{"compound": "rhombohedral yttrium gold aluminum silicide (YAuAl4Si2)", "space_group": "R-3m, #166", "method": "r2SCAN meta-GGA", "electron occupation of the 3p subshell per silicon atom": 3.2, "barycentre of the filled part of the Si 3p band referenced to the Fermi energy [eV]": -3.37}
{"compound": "cubic V2W intermetallic", "space_group": "Fd-3m, #227", "method": "r2SCAN meta-GGA", "volume-normalised absorption cross-section of a small spherical particle in water over 400–700 nm [μm²/μm³]": 8.9, "volume-normalised absorption cross-section of a small spherical particle in water over 700–1350 nm [μm²/μm³]": 3.2}
{"compound": "rhombohedral lithium silver strontium bromide (LiAgSr2Br6)", "space_group": "R3, #146", "method": "r2SCAN+rVV10", "in-plane (ab) electron effective mass [mₑ]": 0.39, "effective mass of electrons along the crystallographic c axis [mₑ]": 0.38}
{"compound": "tetragonal TiV2Pd9 intermetallic", "space_group": "P4/mmm, #123", "method": "r2SCAN meta-GGA", "nearest-neighbour bond length d(V–Pd) [Å]": 2.72, "Pd–Pd nearest-neighbor distance [Å]": 2.74, "nearest-neighbour bond length d(Ti–Pd) [Å]": 2.74}
{"compound": "monoclinic copper scandium tin selenide (CuScSnSe3)", "space_group": "P2_1/m, #11", "method": "r2SCAN meta-GGA", "effective electron mass at 24° to the [101] direction [mₑ]": 0.28, "effective mass of electrons along the crystallographic b axis [mₑ]": 0.83, "effective electron mass at 7° to the [10−1] direction [mₑ]": 3.9}
{"compound": "hexagonal yttrium tin antimonide (Y10Sn3Sb3)", "space_group": "P-62m, #189", "method": "r2SCAN meta-GGA", "unscreened free-carrier plasma energy ħω_p [eV]": 2.01, "minimum unscreened plasma energy over polarizations [eV]": 1.94, "first (lowest) plasmon energy [eV]": 14.08, "solar absorptance of an opaque sample [%]": 54, "visible light transmittance of a 10 nm film [%]": 34, "energy width ΔE of the hyperbolic window [eV]": 0.00}
{"compound": "In8Ga2Sn", "space_group": "C2/m", "method": "r2SCAN meta-GGA", "real dielectric function ε1(633 nm)": -41, "imaginary part of the relative permittivity at 633 nm": 19}
{"compound": "rhombohedral thallium cerium uranium oxide (Tl2CeU3O12)", "space_group": "R-3m, #166", "method": "r2SCAN shifted to the HSE06 gap", "direct absorption edge (α = 1 μm⁻¹) [eV]": 3.76, "calculated energy difference ΔE (absorption onset minus band gap) [eV]": 0.24, "direct absorption edge (α = 10 μm⁻¹) [eV]": 4.00, "coefficient of direct absorption for 589 nm light [per μm]": 0.00, "ideal solar cell efficiency η (thickness L = 0.5 μm, direct absorption) [%]": 0.4}
{"compound": "monoclinic Mg5Pt2Ga5 intermetallic", "space_group": "C2/m, #12", "method": "r2SCAN meta-GGA", "volume-normalised absorption cross-section of a small spherical particle in water over 400–700 nm [μm²/μm³]": 13, "volume-normalised absorption cross-section of a small spherical particle in water over 700–1350 nm [μm²/μm³]": 3.6}
{"compound": "orthorhombic francium silver cobalt fluoride (Fr2AgCoF6)", "space_group": "Immm, #71", "method": "r2SCAN+U", "c-axis hole effective mass [mₑ]": 1.5, "mh* along a [mₑ]": 10, "hole effective mass along the b axis [mₑ]": 10}
{"compound": "tetragonal Y2Rh3PtGa4 intermetallic", "space_group": "P-4m2, #115", "method": "r2SCAN meta-GGA", "DOS at the Fermi level (SOC included) [per eV per atom]": 0.45}
{"compound": "K2Co3F8", "space_group": "C2/m", "method": "HSE06 hybrid DFT", "calculated energy gap [eV]": 4.93}
{"compound": "ScZn2Si2", "space_group": "C2/m", "method": "r2SCAN meta-GGA", "L* (CIELAB colour)": 77, "CIELAB a*": 0.00, "colour coordinate b*": 2, "colour coordinate C* (CIELAB)": 2}
{"compound": "triclinic C12H6N4", "space_group": "P-1, #2", "method": "r2SCAN+rVV10", "electron occupation of the 2p subshell per carbon atom": 2.7, "C 2p-band center vs. VBM (occupied states) [eV]": -4.78, "electron occupation of the 1s subshell per hydrogen atom": 0.7, "H 1s-band center vs. VBM (occupied states) [eV]": -5.70, "electron occupation of the 2p subshell per nitrogen atom": 3.6, "N 2p-band center vs. VBM (occupied states) [eV]": -2.79}
{"compound": "La5YMg4", "space_group": "P4/mmm", "method": "r2SCAN meta-GGA", "net magnetization [μB/atom]": 0.07}
{"compound": "monoclinic lithium neodymium bismuth sulfide (Li3NdBi2S6)", "space_group": "C2/m, #12", "method": "r2SCAN meta-GGA", "density of states effective mass for electrons [mₑ]": 1.2, "CB effective density of states at room temperature [per cm³]": 3.2e+19, "energy distance from the lowest conduction band to the next [eV]": 0.50, "mh [mₑ]": 0.53, "valence band DOS mass [mₑ]": 0.72, "hole effective density of states (Nv) at room temperature [per cm³]": 1.5e+19}
{"compound": "orthorhombic Ni14IrCu intermetallic", "space_group": "Amm2, #38", "method": "r2SCAN meta-GGA", "absolute value of the spin moment μS at the Ir site (SOC included) [μB]": 0.59, "net spin moment with SOC [μB per formula unit]": 10.87}
{"compound": "SrAg2CuF6", "space_group": "P21/c", "method": "HSE06 hybrid DFT", "maximum magnitude of the atomic-sphere moment μ(Cu) [μB]": 0.83}
{"compound": "monoclinic AlAsO4", "space_group": "P2_1, #4", "method": "r2SCAN shifted to the HSE06 gap", "static refractive index n(0)": 1.51, "ε_inf": 2.27, "RI at 589 nm": 1.52, "static electronic birefringence": 0.003, "optical birefringence at 589 nm": 0.003, "Abbe value": 64, "observed": "AlAsO4 (trigonal, P3121): refractive index = 1.596 (at 589.6 nm)"}
{"compound": "monoclinic Gd(OH)2Cl", "space_group": "P2_1/m, #11", "method": "r2SCAN meta-GGA", "bulk modulus K [GPa]": 55}
{"compound": "orthorhombic IrPd5 intermetallic", "space_group": "Cmmm, #65", "method": "r2SCAN meta-GGA", "mean Bader charge on iridium atoms [e]": -0.04, "mean Bader charge on palladium atoms [e]": 0.01}
{"compound": "monoclinic C12H7Cl3", "space_group": "Cc, #9", "method": "r2SCAN+rVV10", "volume per atom [Å³/atom]": 11.6, "observed": "volume = 12.11 Å³/atom (173 K, diffraction)"}
{"compound": "trigonal sodium iridium copper hydride (Na2IrCuH6)", "space_group": "P-3m1, #164", "method": "r2SCAN meta-GGA", "in-plane (ab) electron effective mass [mₑ]": 0.63, "effective mass of electrons along the crystallographic c axis [mₑ]": 0.43}
{"compound": "SiBiP", "space_group": "Cc", "method": "HSE06 hybrid DFT", "calculated SOC-corrected band gap [eV]": 0.00}